Calculated properties

Q: What does SevenNet-l3i5 (machine-learned potential) give for CoPt3Ni2 in C2/m (under biaxial strain of +1.5% in the (001) plane, other dimensions fixed)?
A: The elastic strain energy is 8.422 meV per atom and the average in-plane stress (tensile positive) is 6.321 GPa.

Q: What does GW (G₀W₀@PBE) give for NaLiCl2 in P4/mmm?
A: The theoretical electronic band gap is 8.4 eV.

Task: estimate the MACE-MPA-0 (machine-learned potential) result for BaAl2SnO6 in I-42m (remark: without LO-TO splitting).
Answer: top zone-centre optical mode 657 cm⁻¹

Task: estimate the r2SCAN+rVV10 result for FeTe (iron(II) telluride) in Cmme.
Answer: total magnetic moment per atom 0.0 μB/atom

Q: What does DFT-PBEsol give for Nb4AsP3 in C2 (+1% biaxial strain parallel to (010)) (remark: doubtful)?
A: The D(E) averaged from about 0.2 eV below to about 0.2 eV above EF is 0.115 states/eV per atom.

Task: estimate the DFT-PBE result for TiNbSiGe in Pmm2 (-2% biaxial strain parallel to (001)).
Answer: theoretical electronic band gap 0.0 eV

Q: What does DFT (LDA) give for Co2NiGaN in P4/mmm?
A: The D(E) averaged from about 0.2 eV below to about 0.2 eV above EF is 0.751 states/eV per atom, the spin polarization around the Fermi energy is -12.62 % and the highest spin magnetic moment among all atomic sites is 0.574 μ_B.

Q: What does DFT-PBEsol give for NaBiS2 in R-3m?
A: The mass per unit volume is 5.242 g/cm³, the mean nearest-neighbor separation is 2.841 Å, the lattice parameter along the a axis is 4.013 Å, the c lattice constant is 20.17 Å and the Bi-site bond length averaged over the 6 nearest neighbours is 2.819 Å.

Q: What does HSE06@PBE give for pyrochlore-type indium disilicate (external pressure of 6 GPa)?
A: The theoretical direct gap Eg,dir is 4.420 eV.

Q: What does PBE+U give for Cs3Cr2F9 in P63/mmc?
A: The formation energy from the elements is -3.1 eV atom⁻¹.

Q: What does MACE-MPA-0 (machine-learned potential) give for 2H-silicon?
A: The volume is 21 Å3/atom.
Experiment gives Si (Fd-3m) a volume of 20.02 Å³/atom (diffraction).

Task: estimate the DFT (LDA) result for Sc2InAlN4 in P2/m ([001] axis strained uniaxially by +2.25%).
Answer: hole conductivity effective mass (directional harmonic mean) 0.700 m0

Task: estimate the DFT-PBE result for Ta5WC2N4 in Cm.
Answer: formation energy from the elements -0.8 eV atom⁻¹

Q: What does PET-MAD-S 1.6 (machine-learned potential) give for Ba4P2FCl in C2/m (+1% biaxial strain in the (010) plane)?
A: The volume is 33 Å3/atom.

Q: What does DFT-PBE give for BaIn4Si3 in P4/mmm?
A: The D(E) averaged from about 0.2 eV below to about 0.2 eV above EF is 0.468 states/eV per atom.

Q: What does DFT-PBE give for La2ScTiO6 in P4/mmm (external pressure of 4.5 GPa)?
A: The D(E) averaged from about 0.2 eV below to about 0.2 eV above EF is 0.481 states/eV per atom and the spin polarization around the Fermi energy is 12.49 %.

Task: estimate the r2SCAN+rVV10 result for SrTiO3 (STO) in Imma (-0.8% biaxial strain parallel to (001)) (remark: doubtful).
Answer: hole conductivity effective mass (directional harmonic mean) 1.424 m0

Q: What does GW (G₀W₀@PBE) give for InGa2AlAs4 in P-4m2 ([100] axis strained uniaxially by -1.2%)?
A: The theoretical electronic band gap is 1.1 eV.

Q: What does SevenNet-0 (machine-learned potential) give for Ta2Nb4C3 in C2/m (C2/m ordering, 44% unlike pairs)?
A: The total energy with respect to the C2/m configuration with 50% unlike-atom pairs is 4.131 meV per atom.

Q: What does DFT-r2SCAN give for Ba3SrNi2O6 in Cc?
A: The highest spin magnetic moment among all atomic sites is 1.540 μ_B.

Q: What does SCAN give for a two-dimensional (2D) nanosheet of As2S3 (arsenic(III) sulfide) (uniaxial strain of +2% in the sheet plane, transverse to the shortest primitive vector, no Poisson relaxation)?
A: The ionization energy is 6.1 eV.

Task: estimate the r2SCAN+D3(BJ)-ATM result for HfZrGe2O8 in Cm.
Answer: theoretical direct gap Eg,dir 4.783 eV

Q: What does DFT-PBE give for W3MoTe8 in P-6m2 ([11-20] axis strained uniaxially by +2.4%) (remark: doubtful)?
A: The hole conductivity effective mass (directional harmonic mean) is 1.099 m0.

Q: What does PET-OMAD-S (machine-learned potential) give for Sn6TeS2Se3 in Cm?
A: The volume is 27 Å3/atom.

Q: What does PET-MAD-S 1.6 (machine-learned potential) give for RbAsF6 in R-3?
A: The volume is 15 Å3/atom.

Q: What does HSE06@PBE give for TlInBi2F8 in Cm (+1% strain along the [100] axis, no transverse cell relaxation)?
A: The theoretical direct gap Eg,dir is 4.593 eV.

Task: estimate the DFT-PBEsol result for TaMn2 in P63/mmc (-1.6% biaxial strain in the (0001) plane) (remark: without LO-TO splitting).
Answer: top zone-centre optical mode 342 cm⁻¹

Q: What does DFT-PBEsol give for PtNi3GeSi3 in Pm (external pressure of 8 GPa)?
A: The volume is 12 Å3/atom.

Task: estimate the AM05 result for Co2NiSi6 in I4/mmm (+2% strain along the [110] axis, no transverse cell relaxation).
Answer: theoretical electronic band gap 0.0 eV

Q: What does SevenNet-l3i5 (machine-learned potential) give for TiTa2W2Cr in C2/m?
A: The lowest optical phonon frequency at Γ (imaginary shown as negative) is 92.19 cm⁻¹.

Q: What does DFT-PBE give for HfNi4Ge2 in P4_2/mnm?
A: The highest spin magnetic moment among all atomic sites is 0.000 μ_B.

Q: What does DFT-PBEsol give for CuGaO2 (copper gallium oxide) in R3m (+2.25% strain along the [11-20] axis, no transverse cell relaxation)?
A: The mean nearest-neighbor separation is 1.906 Å, the shortest Ga–neighbor distance in the first coordination shell is 1.854 Å and the maximum first-shell Ga–neighbour separation r_max is 1.978 Å.